Computed values

1. CaZnO2 (I41/amd): GGA-PBEsol (remark: without LO-TO splitting) top zone-centre optical mode 512 1/cm
2. GeSi3O8 (Pmmm), shear strain of +2.25% between the [001] and [100] directions: GGA-PBEsol (remark: without LO-TO splitting) top zone-centre optical mode 913 1/cm
3. NbSe2 (niobium diselenide), sheet, in-plane ε_xx = ε_yy = -1.5%: GGA-PBE (remark: without LO-TO splitting) top zone-centre optical mode 295 1/cm
4. Rb2TaNbO6 (P4/mmm), cell parameters taken from K2TaNbO6: GGA-PBEsol (remark: without LO-TO splitting) top zone-centre optical mode 808 1/cm
5. cubic BaTiO3 (Pm-3m), -1.6% uniaxial strain along [110]: SevenNet-l3i5 (machine-learned potential) (remark: without LO-TO splitting) top zone-centre optical mode 470 1/cm [experimental value: unstrained BaTiO3 (P4mm): highest zone-centre phonon 519 cm⁻¹ (polycrystal, Raman)]
6. Ga2Al2P3As (Amm2), shear strain of +3.6% between the [001] and [010] directions: GGA-PBEsol (remark: without LO-TO splitting) top zone-centre optical mode 430 1/cm
7. ZrTi4N5 (R-3m): MACE-MPA-0 (machine-learned potential) (remark: without LO-TO splitting) top zone-centre optical mode 560 1/cm
8. HfWO5 (I4mm): PET-MAD-S 1.6 (machine-learned potential) (remark: without LO-TO splitting) top zone-centre optical mode 1036 1/cm
9. YLuTa2O8 (C2): MACE-MPA-0 (machine-learned potential) (remark: without LO-TO splitting) top zone-centre optical mode 789 1/cm
10. Ge3As4 (I-43d), -0.8% isotropic strain within the (001) plane: SevenNet-l3i5+D3(BJ) (machine-learned potential) (remark: without LO-TO splitting) top zone-centre optical mode 236 1/cm
11. Zn5HgS6 (P3m1): PET-OMat-S (machine-learned potential) (remark: without LO-TO splitting) top zone-centre optical mode 333 1/cm
12. InRu (Pm-3m): PET-OMat-S (machine-learned potential) (remark: without LO-TO splitting) top zone-centre optical mode 189 1/cm
13. HgZnTe2 (R3m), +2.4% isotropic strain within the (0001) plane: GGA-PBEsol (remark: without LO-TO splitting) top zone-centre optical mode 173 1/cm
14. IrAl (Pm-3m), cell parameters taken from NiAl: GGA-PBEsol (remark: without LO-TO splitting) top zone-centre optical mode 386 1/cm
15. Al4P2AsSb (P-42m), ε = -3.6% along [110], all other strain components zero: GGA-PBE (remark: without LO-TO splitting) top zone-centre optical mode 411 1/cm
16. alpha-germanium telluride, at 1.5 GPa: GGA-PBEsol (remark: without LO-TO splitting) top zone-centre optical mode 116 1/cm [experimental value: GeTe (rhombohedral, R3m) at ambient pressure: highest zone-centre phonon 140 cm⁻¹ (A1 mode, Raman)]